Simulation summary

- Ca₃Mg₂Cu₄ in C2/m: r²SCAN elastic tensor component C44 26.8 GPa, elastic tensor component C55 15.3 GPa, elastic tensor component C66 21.2 GPa, elastic tensor component C15 -0.4 GPa, elastic tensor component C25 6.4 GPa, elastic tensor component C35 -0.1 GPa
- rubidium germanium iodide (RbGeI₃) in Pm-3m: r2SCAN+rVV10 mean atomic volume 40.0 Å³ per atom; vs expt.: volume 43.07 Å³/atom (diffraction)
- C₁₅H₁₃ClO₅ in P-1: r2SCAN+rVV10 calculated direct gap Eg^dir 2.59 eV
- YPd₃Al₉ in R32: r²SCAN principal component of the electric field gradient at the yttrium site 0.84 ×10²¹ V/m², Y quadrupolar asymmetry parameter ηQ 0.00, principal component of the electric field gradient at the palladium site 0.82 ×10²¹ V/m², Pd quadrupolar asymmetry parameter ηQ 0.44, size of the Pd NMR quadrupolar coupling CQ 13.2 MHz, Pd NQR frequency ν_NQR (highest line) 3.81 MHz